First-principles data

We ran optB88-vdW on BaNbAs2 (R-3m) (on the lattice of BaNbP2) and found that its calculated band gap is 0.00 eV.

When Rb3TaSeTe3 (Cmc21) (Cm order with 40% unlike pairs) is calculated with M06-SX, the calculated band gap is 2.47 eV.

We ran HSE06 on Ag3CuAl4 (Pmmm) and found that its calculated band gap is 0.00 eV.

When WHf2VO8 (P2/m) (on the lattice of WTi2VO8) is calculated with PBEsol, the calculated band gap is 0.00 eV.

We ran PBEsol on kyanite (Al2SiO5) (P-1) (+3% uniaxial strain along [010], other dimensions held) and found that its calculated band gap is 5.26 eV. In experiments on unstrained Al2SiO5 (kyanite, P-1), the band gap is 9.4 eV (300 K, normal-incidence specular reflectance).

When spinel CdGa2O4 (Fd-3m) (at 4 GPa) is calculated with GW (G₀W₀@PBE), the calculated band gap is 3.32 eV. In the lab, CdGa2O4 (Fd-3m) at ambient pressure shows a band gap of 3.5 eV (powder, diffuse reflectance).

When trigonal Al6N2P3As (P3m1) is calculated with B3LYP, the calculated band gap is 0.69 eV.

We ran evGW@r²SCAN on rorisite (CaFCl) (P4/nmm) and found that its calculated band gap is 10.24 eV.